{"formula": "ordered CdS0.6Te0.4", "sg": "I-4m2, no. 119", "xc": "DFT-PBE", "atomic volume [Å³ per atom]": 29.8}
{"formula": "BaSrZr2O6 (barium strontium zirconium oxide)", "sg": "Amm2, no. 38", "xc": "rigid-ion Morse (force field)", "remark": "doubtful", "atomic volume [Å³ per atom]": 14.6}
{"formula": "shandite Pb2Ni3S2", "case": "-1% biaxial strain in the (0001) plane", "xc": "vdW-DF2", "atomic volume [Å³ per atom]": 20.3, "lab value": "unstrained Pb2Ni3S2 (R-3m): volume = 17.51 Å³/atom (diffraction)"}
{"formula": "K2TaNbO6 (potassium tantalum niobium oxide)", "sg": "P4/mmm, no. 123", "case": "at 8 GPa", "xc": "rev-vdW-DF2", "atomic volume [Å³ per atom]": 12.4}
{"formula": "Ta2WMo2 intermetallic", "sg": "C2/m, no. 12", "case": "+1% biaxial strain in the (001) plane", "xc": "EAM (force field)", "atomic volume [Å³ per atom]": 16.7}
{"formula": "Ca2CuO2Cl2", "sg": "I4/mmm", "case": "-2.4% biaxial strain in the (001) plane", "xc": "DFT-PBEsol", "atomic volume [Å³ per atom]": 15.5, "lab value": "unstrained Ca2CuO2Cl2 (I4/mmm): volume = 15.99 Å³/atom (diffraction)"}
{"formula": "Sn3PtS5Se3", "sg": "Pm, no. 6", "xc": "MACE-MPA-0+D3(BJ) (machine-learned potential)", "atomic volume [Å³ per atom]": 22.5}
{"formula": "CdPbS2", "sg": "P4/mmm", "case": "at 6 GPa", "xc": "PBEsol+D3(BJ)", "atomic volume [Å³ per atom]": 20.4}
{"formula": "NiPtAgAl", "sg": "F-43m", "xc": "PET-OMat-S (machine-learned potential)", "atomic volume [Å³ per atom]": 14.5}
{"formula": "Ti4AlSi3", "sg": "Pm", "case": "-2.4% biaxial strain in the (010) plane", "xc": "MACE-MPA-0 (machine-learned potential)", "atomic volume [Å³ per atom]": 14.8}
{"formula": "Nd6Ni2Sn intermetallic", "sg": "Immm, no. 71", "xc": "DFT-PBE", "atomic volume [Å³ per atom]": 28.1}
{"formula": "In4NPAs2", "sg": "Pm, no. 6", "case": "-1.2% uniaxial strain along [010]", "xc": "PBEsol+D3", "atomic volume [Å³ per atom]": 23.7}
{"formula": "Zn4GeSi3N8", "sg": "P-4", "xc": "DFT-r2SCAN", "atomic volume [Å³ per atom]": 10.5}
{"formula": "maldonite (BiAu2)", "case": "at 1 GPa", "xc": "DFT-PBE", "atomic volume [Å³ per atom]": 21.8, "lab value": "BiAu2 (Fd-3m) at ambient pressure: volume = 20.87 Å³/atom (diffraction)"}
{"formula": "CaF2-type PtAl2", "xc": "PET-OMat-S (machine-learned potential)", "atomic volume [Å³ per atom]": 17.6, "lab value": "volume = 17.20 Å³/atom (diffraction)"}
{"formula": "Ga3CdZn2Sc3O12", "sg": "Cm, no. 8", "xc": "DFT-PBEsol", "atomic volume [Å³ per atom]": 11.6}